Calculated properties

compound, symmetry, system, functional, result, observed
ScGaO3, Pnma, -, DFT-PBE, lattice parameter along the a axis 5.370 Å; length of lattice vector b 7.628 Å; c lattice constant 5.056 Å; theoretical density 5.218 g/cc; average distance from each atom to its closest neighbor 2.002 Å; smallest first-neighbour distance of gallium 1.962 Å, -
AuZnGa, F-43m, -, DFT-PBEsol, lattice parameter along the a axis 6.019 Å; theoretical density 10.12 g/cc; average distance from each atom to its closest neighbor 2.606 Å, -
Si5C4Ge, Imm2, -, DFT (LDA), density of states within about 0.2 eV of the Fermi energy 0.078 states/eV per atom, -
RuIr, R-3m, -, DFT-r2SCAN, lattice parameter along the a axis 2.700 Å; c lattice constant 13.24 Å; theoretical density 17.48 g/cc; average distance from each atom to its closest neighbor 2.700 Å; smallest first-neighbour distance of iridium 2.700 Å; distance from iridium to the furthest atom in its first coordination sphere 2.702 Å, -
ordered Ga0.8Al0.2P, R3m, -, DFT-HSE06, theoretical lowest direct band-gap energy E_dir 2.585 eV, -
zinc-blende GaSb, F-43m, at 2 GPa, DFT-PBEsol, relative enthalpy (H − H_wurtzite) -9.35 meV/atom, -
zincblende Si0.5Ge0.5, -, -, DFT-PBEsol, atomic volume 21.3 Å^3/atom, -
Co2CrFe3O8, R-3m, -0.75% biaxial strain in the (0001) plane, DFT-PBE, net magnetization 0.62 Bohr magnetons per atom, "unstrained CoFe1.5Cr0.5O4 (alloy, Fd-3m): saturation moment per atom = 0.416 μB (5 K, SQUID hysteresis loop to 5 T)"